HSE06@PBE run on rhombohedral perovskite KNbO3 finished: computed band gap = 3.99 eV
r²SCAN run on ZrSSe (space group C2), on the lattice of SnSSe finished: computed smallest direct gap = 0.444 eV
SevenNet-l3i5+D3(BJ) (machine-learned potential) run on monoclinic ordered Hf0.5Ti0.5F4 (space group P2) finished: volume = 14.6 Å³/atom
PET-OMat-S (machine-learned potential) run on monoclinic TiMoN2O2 (space group C2/m) finished: volume = 12.8 Å³/atom
LDA run on monoclinic InGaO3 (space group Cm), uniaxial strain ε = +2% along [001] finished: volume = 11.8 Å³/atom [experiment: unstrained InGaO3 (P63/mmc): volume 11.42 Å³/atom (diffraction)]
GGA-PBEsol run on monoclinic BaNi2As2 (space group C2/m), under biaxial strain of +1.2% in the (001) plane finished: longest distance from Ba to its first shell of neighbours = 4.162 Å, strain normal to the (001) plane = -1.053 %
GGA-PBE run on orthorhombic CuSnAlAs2 (space group Pmmm) (remark: doubtful) finished: density of states at the Fermi level = 0.480 states/eV per atom
GGA-PBEsol run on orthorhombic K4CuCrS4 (space group I222), under biaxial strain of -1% in the (001) plane finished: density of states within about 0.2 eV of the Fermi level = 0.461 states/eV per atom, spin polarisation near the Fermi level = 100 %, largest spin moment on one atom = 2.577 μB, energy relative to the unstrained cell = 0.832 meV/atom, mean in-plane stress, positive in tension = -0.462 GPa
GGA-PBEsol run on Li2NbOsS6 (space group R-3) finished: volume = 17.1 Å³/atom
r²SCAN+rVV10 run on MnZnTe2 (space group R3m), on the lattice of CoZnTe2 finished: density of states within about 0.2 eV of the Fermi level = 0.123 states/eV per atom, spin polarisation near the Fermi level = -27.79 %, largest spin moment on one atom = 4.260 μB
HSE run on 4H-SiC (space group P63mc), initial structure: P63mc, variant 1 finished: computed smallest direct gap = 4.405 eV [experiment: SiC (3C, F-43m): smallest direct gap 6.0 eV (298 K)]
GGA-PBE run on trigonal ordered Mg0.5Zn0.5O (space group P3m1), under biaxial strain of +1.2% in the (0001) plane finished: strain normal to the (0001) plane = -1.293 %
PET-OMat-S (machine-learned potential) run on rhombohedral K5CuSb2 (space group R-3m), under biaxial strain of -2.4% in the (0001) plane finished: energy relative to the unstrained cell = 6.012 meV/atom, mean in-plane stress, positive in tension = -1.140 GPa
HSE06@PBE run on orthorhombic ordered W0.75Mo0.25Te2 (space group Pmm2), (010) biaxial strain, ε∥ = +3%, ε⊥ = 0 finished: computed band gap = 1.01 eV
PET-OMat-S (machine-learned potential) run on trigonal SrSi2 (space group P-3m1) finished: volume = 23.6 Å³/atom [experiment: SrSi2 (P4332): volume 23.26 Å³/atom (diffraction)]
GGA-PBE run on tetragonal ordered Ba0.5Ca0.5ZrO3 (space group P4/mmm), under 6 GPa finished: computed smallest direct gap = 3.559 eV
GGA-PBEsol run on YYbAl2O6 (space group P-3m1) (remark: 4f levels left out) finished: hole mass (harmonic mean over directions) = 1.129 m_e, shear modulus (Hill average) = 91.61 GPa, Young's modulus (Hill average) = 236.9 GPa, elastic constant C11 = 279.2 GPa, elastic constant C12 = 128.3 GPa
GGA-PBE run on Zn2InAl3O8 (space group Cm), -4.5% biaxial strain in the (100) plane, other dimensions held finished: energy relative to the unstrained cell = 64.64 meV/atom, mean in-plane stress, positive in tension = -23.23 GPa
r²SCAN run on rhombohedral Ni3Ag3Sn2 (space group R3m), under 20 GPa finished: density of states within about 0.2 eV of the Fermi level = 0.405 states/eV per atom
MACE-MPA-0 (machine-learned potential) run on monoclinic Li3Co2VO6 (space group C2/m) finished: volume = 9.0 Å³/atom
GGA-PBEsol run on monoclinic Sc2SnSiO7 (space group Cm) finished: mean distance from the Sn site to its 4 nearest neighbours = 1.960 Å
GGA-PBE run on monoclinic LiPS3 (space group C2/m) finished: lattice constant a = 11.30 Å, lattice constant b = 7.167 Å, lattice constant c = 6.719 Å, density = 2.027 g/cm³, mean distance to the nearest neighbour = 2.148 Å, β of the conventional cell = 126.2 ° [experiment: a = 11.116, b = 7.007, c = 6.525 Å (powder diffraction, on the paper's own axes)]
r²SCAN run on monoclinic CuF2 (space group P21/c), uniaxial strain ε = -1.5% along [001] (remark: not the ground state) finished: magnetic moment = 0.33 μB/atom
PBE+U run on monoclinic Sr2MnVO6 (space group C2/m) finished: largest spin moment on one atom = 3.770 μB
MACE-MPA-0+D3(BJ) (machine-learned potential) run on cubic Ag2O (space group Pn-3m), under biaxial strain of -0.8% in the (001) plane finished: energy relative to the unstrained cell = 0.042 meV/atom, mean in-plane stress, positive in tension = -0.050 GPa
GGA-PBE run on tetragonal Ni6SiTe2 (space group I4mm) finished: computed band gap = 0.00 eV
rev-vdW-DF2 run on ZrTaCo6Al4 (space group Pmm2) finished: density of states within about 0.4 eV of the Fermi level = 0.593 states/eV per atom, spin polarisation near the Fermi level = 14.35 %, largest spin moment on one atom = 0.534 μB
PBE+D3(BJ) run on trigonal ordered W0.5Mo0.5S1.5Se0.5 (space group P3m1), uniaxial strain ε = -3% along [1-100] finished: mean transverse strain = 0.541 %
GFN1-xTB (tight binding) run on rhombohedral Bi2Se3 (space group R-3m), +1.6% biaxial strain in the (0001) plane (remark: without LO-TO splitting) finished: highest zone-center phonon = 203 cm-1 [experiment: unstrained Bi2Se3 (rhombohedral tetradymite, R-3m): highest zone-centre phonon 178.2 cm⁻¹ (single crystal, 10 K, Raman scattering)]
BKS (force field) run on hexagonal SiO2 (space group P6222), uniaxial strain ε = +1% along [1-100] finished: energy relative to the unstrained cell = 0.582 meV/atom, uniaxial stress, positive in tension = 1.348 GPa
rSCAN run on orthorhombic TaTi3Si2Ge2 (space group Pmmm) finished: density of states within about 0.2 eV of the Fermi level = 0.548 states/eV per atom
GGA-PBE run on trigonal PbNbAsO6 (space group P312) finished: electron effective mass = 0.61 m_e